Calculated properties

MgCd₂Hg₃S₆ (P3m1) was studied in DFT-PBEsol, where its ΔE_f equals -0.53 eV/atom.

Within MACE-MPA-0 (machine-learned potential), TlGaSeTe (P4mm) is found to have a ΔE_f of -0.10 eV/atom.

Within DFT-PBEsol, low quartz (silica) (biaxially strained by -2.4% in the (0001) plane) is found to have a theoretical band gap of 5.87 eV. In the lab, unstrained SiO2 (quartz, P3121) shows a band gap of 9.0 eV (approximate).

PbSnO₂ (Pma2) was studied in DFT (LDA), where its theoretical band gap equals 1.46 eV.

Cr3FeO6 (R3) (-3% biaxial strain in the (0001) plane) was studied in DFT-PBE, where its perpendicular strain ε_⊥ along the (0001) normal equals 3.172 %.

Pb₂BiNbO₆ (P4/mmm) was studied in PBEsol+U, where its theoretical band gap equals 0.00 eV.

PdCo₂IrGe₂ (P6̄m2) was studied in SCAN, where its net magnetization equals 0.51 Bohr magnetons per atom.

Within DFT-PBE, Tl2Ga2SeTe3 (Fmm2) (remark: doubtful: it includes the strain energy of another functional's geometry) is found to have a ΔE_f of -0.39 eV/atom.

fluorite TiO2 (Fm-3m) was studied in BLYP, where its hole effective mass (harmonic mean over directions) equals 0.584 m0. When TiO2 (anatase, I41/amd) is measured, the hole mass is 0.8 m_e (298 K).

Within DFT-PBEsol, a 2D form of tin disulfide (under an in-plane biaxial strain of +1.5%) is found to have an electron affinity (EA) of 5.43 eV.

Within DFT-PBE, LaH₂F (P6/mmm) (uniaxial [112̄0] strain of +2%) is found to have a mean atomic volume of 17.9 Å3/atom.

Within DFT-PBEsol, alpha-tin(II) pyrophosphate (biaxially strained by +3% in the (001) plane) is found to have a mean atomic volume of 16.0 Å3/atom. Measurements on unstrained Sn2P2O7 (P-1) find a volume of 15.01 Å³/atom (93 K, diffraction).

Within PBE+D3(BJ), BiSbS2I2 (Pmn21) is found to have a bulk modulus K of 22 GPa.

Within rSCAN, a 2D form of copper iodide is found to have a hole effective mass (harmonic mean over directions) of 0.776 m0.

ordered Ta₁.₅Nb₀.₅O₅ (Amm2) (under an applied pressure of 4.5 GPa) was studied in PBE0@PBE, where its theoretical minimum direct band gap equals 5.682 eV.

lithium arsenide (P6/mmm) was studied in DFT (LDA), where its hole effective mass (harmonic mean over directions) equals 0.583 m0.

Within PET-MAD-S 1.6 (machine-learned potential), ordered Si₀.₅Ge₂.₅P₄ (Pm) is found to have a mean atomic volume of 22.9 Å3/atom.

Within MACE-MPA-0 (machine-learned potential), Na3As-type Rb3As (P63/mmc) (+1% biaxial strain in the (0001) plane) is found to have a lowest q = 0 optical phonon frequency ν_opt (minus sign if imaginary) of 34.56 cm-1.

Within PBE+D3(BJ), TaMoS₄ (P6̄m2) (under +0.75% shear between [11̄00] and [112̄0]) is found to have an average nearest-neighbor distance of 2.430 angstrom, a shortest center-to-vertex distance in the Mo coordination polyhedron of 2.412 angstrom and a distance from molybdenum to the furthest atom in its first coordination sphere of 2.418 angstrom.

ordered Ba₀.₅Ca₀.₅WO₄ (I4̄) (under an applied pressure of 15 GPa) was studied in SCAN, where its hole effective mass (harmonic mean over directions) equals 1.661 m0.

Within DFT-PBE, RuCoPdNi (Pmmm) is found to have a ΔE_f of 0.20 eV/atom.

Within DFT-PBEsol, InGaSc2N4 (I-4) (at 10 GPa) is found to have a theoretical band gap of 2.63 eV.

Within DFT-PBE, CoAgSnSb (Pmn21) is found to have a ΔE_f of 0.13 eV/atom.

Within DFT (LDA), a 2D form of ordered SbOCl₀.₅Br₀.₅ (+4.8% in-plane uniaxial strain perpendicular to the shortest lattice vector, other dimensions fixed) is found to have an electron affinity (EA) of 5.42 eV.

Within DFT-PBE, Au₂In₃Sb (R3m) (biaxially strained by -1.5% in the (0001) plane) is found to have a near-Fermi-level density of states (DOS, window half-width ≈ 0.2 eV) of 0.402 states/eV per atom and an average in-plane stress (tensile positive) of -0.858 GPa.

KLiNb2O6 (R3m) (+1.6% biaxial strain in the (0001) plane, other dimensions held) was studied in HSE06@PBE, where its theoretical band gap equals 3.88 eV.

Within LAK, FePt2Ni9 (P4/mmm) (+3% biaxial strain in the (110) plane) is found to have a near-Fermi-level density of states (DOS, window half-width ≈ 0.4 eV) of 0.734 states/eV per atom, a spin polarisation in the vicinity of the Fermi level of -64.22 % and a maximum atom-resolved spin moment of 3.231 Bohr magnetons.

Pb4C3Ge (P3m1) was studied in rVV10, where its near-Fermi-level density of states (DOS, window half-width ≈ 0.2 eV) equals 0.317 states/eV per atom.

Within PBEsol+U, ScBi₂FeO₆ (R3) (+2% biaxial strain in (0001), no Poisson relaxation) (remark: doubtful) is found to have a CBM effective mass of 3.20 m0.

Within PBE+U, Cr₂Mn₂Sb₂O₉ (P3̄c1) is found to have a cell parameter a of 5.416 angstrom and a c-axis lattice parameter of 14.11 angstrom.

Within DFT-PBEsol, Ti5Mo2C3N4 (Imm2) (+3% biaxial strain in the (100) plane, other dimensions held) (remark: doubtful: the average over energy may be far from the value at the Fermi level itself, and can even change the other way) is found to have a near-Fermi-level density of states (DOS, window half-width ≈ 0.4 eV) of 0.450 states/eV per atom.

Within BLYP, RbLiAu2 (P4/mmm) is found to have a near-Fermi-level density of states (DOS, window half-width ≈ 0.2 eV) of 0.163 states/eV per atom.